First-principles data

Q: What does r²SCAN give for Y<sub>2</sub>O<sub>3</sub> (P2<sub>1</sub>/m, No. 11)?
A: The bulk modulus is 151 GPa.
Experiment gives Y2O3 (Ia-3) a bulk modulus of 146 GPa (powder, equation of state).